Computed values

La2SnO (No. 129) / r2SCAN+rVV10 / bulk modulus 71 GPa
PbSnGeTe3 (No. 8) / r2SCAN+rVV10 / bulk modulus 35 GPa
Cs4Sn2Br3Cl9 (Cmm2) / r²SCAN / bulk modulus 11 GPa
PbCu2Ge2O7 (Cmcm) / r2SCAN+U / bulk modulus 54 GPa
CuBe3AlO5 (R3m) / r²SCAN / bulk modulus 208 GPa
Cu3Sn (No. 194) / r²SCAN / bulk modulus 124 GPa; vs experiment: Cu3Sn (Pmmn): bulk modulus = 113.8 GPa (ultrasonic pulse-echo)
CePd6O8 (No. 71) / r²SCAN / bulk modulus 158 GPa
Hf2ZrN4 (No. 227) / r²SCAN / bulk modulus 225 GPa
Ag3Sn (P63/mmc) / r2SCAN+rVV10 / bulk modulus 96 GPa
Nb2CuZn5 (No. 123) / r²SCAN / bulk modulus 140 GPa
half-Heusler MnIrSb / r²SCAN / bulk modulus 138 GPa
KNbSe2 (P21/m) / r2SCAN+rVV10 / bulk modulus 60 GPa
orthorhombic BaGe2 / r2SCAN+rVV10 / bulk modulus 34 GPa
sulvanite (Cu3VS4) / r²SCAN / bulk modulus 47 GPa
Dy6MgSc2HfS14 (P2/m) / r2SCAN+rVV10 / bulk modulus 90 GPa
Mg2BeSiB2C2 (No. 156) / r²SCAN / bulk modulus 161 GPa
GaAlSi2As2 (Pmn21) / r2SCAN+rVV10 / bulk modulus 82 GPa
AlSiCN (No. 156) / r2SCAN+U / bulk modulus 217 GPa
Ca3B7C13 (No. 25) / r²SCAN / bulk modulus 137 GPa
KPb2MgZnV3O12 (I41/a) / r2SCAN+U / bulk modulus 101 GPa
LiMgO (P-3m1) / r²SCAN / bulk modulus 51 GPa
SrCuPF (No. 129) / r²SCAN / bulk modulus 74 GPa
TaMoN (No. 129) / r²SCAN / bulk modulus 323 GPa
Tm2TeS2 (No. 71) / r2SCAN+rVV10 / bulk modulus 56 GPa